1. ordered SrBa0.5Ca0.5MgPAs (space group Cm): PBEsol speed of sound (longitudinal, polycrystalline) 4.648 km s⁻¹, transverse sound velocity vt of the polycrystalline aggregate 2.696 km s⁻¹, θD^el 296.1 K
2. La2Ru3Pt intermetallic (space group R-3m): SevenNet-l3i5 (machine-learned potential) elastic modulus C44 22.75 GPa, isotropic Poisson ratio (VRH) 0.452, speed of sound (longitudinal, polycrystalline) 3.715 km s⁻¹, transverse sound velocity vt of the polycrystalline aggregate 1.096 km s⁻¹, θD^el 137.9 K
3. Ag2ZnSiSSe3 (space group Cm), -1.6% (100) biaxial strain: r2SCAN strain-induced change in total energy 3.494 meV/atom, average in-plane normal stress (+ tensile, − compressive) -1.476 GPa
4. In5GaS8 (space group I-4): PBEsol average DOS within approximately ±0.4 eV of the Fermi level 0.247 states/eV per atom
5. BaCu2Al3 intermetallic (space group P6/mmm): r2SCAN E_f -0.24 eV/atom
6. CoAl intermetallic (space group P4/mmm): r2SCAN atomic volume 11.3 Å3/atom
7. MoIr (space group P4/mmm): HSE06 atomic volume 14.5 Å3/atom; vs observed: MoIr (Pmma): volume 14.64 Å³/atom (diffraction)
8. MoCo5RhGa intermetallic (space group Pmmm): PBEsol B0 259 GPa